PBEsol run on cubic Pt3Pb (space group Pm-3m), constrained to the Pt3Al lattice finished: lowest optical phonon at the zone centre (negative if imaginary) = 128.8 cm⁻¹
PBEsol run on AgHfPd (space group P4/nmm) finished: elastic constant C44 = 77.88 GPa, Poisson's ratio (Hill average) = 0.349
BLYP run on cubic Mn3ZnC (space group Pm-3m), (110) plane strained biaxially by +1.2% finished: density of states within about 0.2 eV of the Fermi level = 0.651 states/eV per atom, spin polarisation near the Fermi level = -57.55 %, largest spin moment on one atom = 2.524 μB; vs experiment: unstrained Mn3ZnC (cubic, Pm-3m): ordered moment 1.6 μB (for Mn, ferromagnetic cubic phase, between 233 K and 380 K)
PET-OMat-S (machine-learned potential) run on tetragonal CoAu (space group P4/nmm) finished: formation energy = 0.1 eV/atom
PBEsol run on rhombohedral cesium azide (space group R-3m) (remark: doubtful: two programs disagree under PBEsol) finished: hole mass (harmonic mean over directions) = 2.210 m_e
r2SCAN+SOC run on TaNbCo4Al6 (space group I4/mmm), -0.5% biaxial strain in the (100) plane finished: density of states within about 0.4 eV of the Fermi level = 0.482 states/eV per atom, energy relative to the unstrained cell = 0.693 meV/atom, mean in-plane stress, positive in tension = -1.660 GPa
r2SCAN+D3(BJ) run on BeZn3S4 (space group P-43m) finished: hole mass (harmonic mean over directions) = 0.480 m_e
PBEsol run on tetragonal ScAsS (space group P4/nmm) finished: calculated band gap = 0.0 eV
SevenNet-l3i5 (machine-learned potential) run on tetragonal KBSiS4 (space group I-4) (remark: without LO-TO splitting) finished: highest zone-center phonon frequency = 573 cm-1
r2SCAN+D3(BJ)-ATM run on zincblende scandium nitride finished: calculated band gap = 2.8 eV; vs experiment: ScN (Fm-3m): band gap 0.9 eV
r²SCAN run on orthorhombic LiHfNO (space group Pmmn) (remark: doubtful: two programs disagree under PBEsol) finished: formation energy = -2.4 eV/atom
SevenNet-0 (machine-learned potential) run on PtZrF6 (space group R-3) (remark: doubtful: it relaxed to a cell whose proportions differ from the given one's by over 8%) finished: bulk modulus = 20 GPa
rVV10 run on trigonal WMo2Se2Te4 (space group P3m1), (0001) plane strained biaxially by +2% (remark: without LO-TO splitting) finished: highest zone-center phonon frequency = 274 cm-1
PBEsol run on cotunnite HfO2 (space group Pnma), +1.2% biaxial strain in the (001) plane (remark: without LO-TO splitting) finished: highest zone-center phonon frequency = 684 cm-1; vs experiment: unstrained HfO2 (P21/c): highest zone-centre phonon 773 cm⁻¹ (Raman scattering)
HSE12 run on tetragonal CdPt5As (space group P4/mmm) finished: lowest optical phonon at the zone centre (negative if imaginary) = 69.02 cm⁻¹
SevenNet-l3i5 (machine-learned potential) run on trigonal RhPt2Sn2 (space group P-3m1) (remark: without LO-TO splitting) finished: highest zone-center phonon frequency = 178 cm-1
r2SCAN+D3(BJ) run on rhombohedral Ag2ZrCl6 (space group R-3), (0001) plane strained biaxially by +1% finished: lattice constant a = 6.651 Å, lattice constant c = 17.35 Å, density = 3.895 g/cm³, mean distance to the nearest neighbour = 2.503 Å, shortest distance from Zr to its first shell of neighbours = 2.477 Å, longest distance from Zr to its first shell of neighbours = 2.477 Å
r²SCAN run on CoP2O6 (space group P-31m), on the lattice of CoAs2O6 finished: largest spin moment on one atom = 2.736 μB
PBEsol run on tetragonal YLu3Zn2In2 (space group P-4m2) finished: bulk modulus = 71 GPa
optB88-vdW run on orthorhombic RuOI2 (space group Immm) finished: volume = 25 Å³/atom
r²SCAN run on tetragonal Sc2RuPt (space group P4/mmm), (100) plane strained biaxially by +1% (remark: without LO-TO splitting) finished: highest zone-center phonon frequency = 326 cm-1
r²SCAN run on orthorhombic GaAl2BSb4 (space group Pmm2) finished: calculated band gap = 0.3 eV
r²SCAN run on trigonal TiNb5Al2C4 (space group P3m1) finished: lattice constant a = 3.122 Å, lattice constant c = 19.00 Å, density = 6.363 g/cm³, mean distance to the nearest neighbour = 2.286 Å
HSE06 run on Ta4CSb2P (space group P-3m1) (remark: without LO-TO splitting) finished: highest zone-center phonon frequency = 586 cm-1
PBEsol run on GaAlN2 (space group I-42d), +0.8% biaxial strain in the (100) plane finished: energy relative to the unstrained cell = 1.003 meV/atom, mean in-plane stress, positive in tension = 2.055 GPa
HSE03 run on orthorhombic HfVC (space group Pmn21) finished: calculated band gap = 0.0 eV
PBEsol run on corundum iridium(III) oxide finished: lowest optical phonon at the zone centre (negative if imaginary) = 150.0 cm⁻¹
mBEEF run on tetragonal ordered BeSe0.25Te0.75 (space group P-4m2), under 6 GPa finished: volume = 19 Å³/atom
PBEsol+DMFT run on hexagonal Mn6ZnGaSn4 (space group P6/mmm) finished: largest lasting moment of a d shell in the paramagnet = 2.619 μB, largest instantaneous moment of a d shell = 3.009 μB
PBEsol run on orthorhombic silver aluminate, shear strain of +3.6% between the [001] and [010] directions (remark: doubtful) finished: mean electronic relative permittivity = 4.516, long-wavelength refractive index (mean over directions) = 2.125
PBEsol run on orthorhombic ordered Cd0.75Hg0.25S0.5Se0.5 (space group Pmm2) (remark: doubtful: the gap is so narrow that the bands may be inverted) finished: hole mass (harmonic mean over directions) = 0.096 m_e
BEEF-vdW run on La4SnPb3O4 (space group I4mm) finished: volume = 25 Å³/atom